Calculated properties

| compound | space group | system | functional | remark | theoretical direct gap Eg,dir [eV] | measured |
|---|---|---|---|---|---|---|
| MgZnSn2O6 | R3 | - | HSE | - | 3.998 | - |
| lutetium orthoniobate | P21 | - | PBE0@PBE | - | 5.664 | - |
| SnSi4C5 | P3m1 | (0001) plane strained biaxially by -3.6% | HSE | - | 2.822 | - |
| Pb2Hg2SeTe3 | Cm | +2.4% [010] uniaxial strain, lateral dimensions fixed | HSE06@PBE | - | 1.077 | - |
| rutile-type CaBr2 | P42/mnm | +2% uniaxial strain along [110] | HSE06@PBE | - | 5.787 | - |
| wurtzite MgTe | P63mc | +2% biaxial strain in the (11-20) plane | HSE03 | - | 2.845 | unstrained MgTe (β, wurtzite, P63mc): band gap 3.49 eV (direct) |
| KRbAl2Ge2O8 | P3 | - | HSE | - | 5.476 | - |
| MgHgI4 | P-4m2 | (001) plane strained biaxially by -1.5% | GW (G₀W₀@LDA) | - | 2.937 | - |
| Al4P3As | Cm | (001) plane strained biaxially by +3.6% | PBE0@PBE | - | 2.770 | - |
| PbSiC2 | P3m1 | (0001) plane strained biaxially by -1% | DFT-LDA | - | 2.067 | - |
| MgLa2O4 | I4/mmm | +2.25% shear strain between [110] and [001] | GGA-PBEsol | - | 2.513 | - |
| Y2TaPO8 | Cm | - | PBEsol0 | - | 5.625 | - |
| MgZnO2 | P4/mmm | ε_[110] = -3%, uniaxial | GGA-PBEsol | - | 2.858 | MgZnO2 (alloy, P63mc): band gap 4.5 eV (film) |
| SrSc2TiO6 | Imm2 | at the lattice parameters of BaSc2TiO6 | PBE+U | - | 3.281 | - |
| WMoS3Se | Cm | - | GW (G₀W₀@PBE) | - | 2.135 | - |
| GaAlAs2 | P3m1 | (0001) plane strained biaxially by +1.5% | r2SCAN+rVV10 | - | 1.058 | - |
| InGa3Al2P6 | Cm | at the lattice parameters of InGa3Al2As6 | GGA-PBE | - | 0.600 | - |
| YGa2N3 | Cmcm | - | HSE | - | 1.734 | - |
| Hf3ZrS8 | P-4m2 | - | HSE06@PBE | - | 1.724 | - |
| Ga3AlSb4 | P-4m2 | - | HSE06@PBE | - | 0.974 | - |
| Cs4BiTaCl12 | R-3m | (0001) plane strained biaxially by -1% | PBE0@PBE | - | 3.049 | - |
| indium(II) telluride | P-6m2 | at the lattice parameters of InSe | PBE+D3(BJ) | doubtful: the gap is so narrow that the bands may be crossed or inverted | 1.061 | unstrained InTe (tetragonal TlSe-type, I4/mcm): band gap 0.4 eV (77 K, scanning tunnelling spectroscopy) |
| SnSiO4 | C2221 | on the lattice of GeSiO4 | PBE+D3(BJ) | - | 2.859 | - |
| GeSiC2 | P-4m2 | -1.5% biaxial strain in the (001) plane | DFT-LDA | - | 1.879 | - |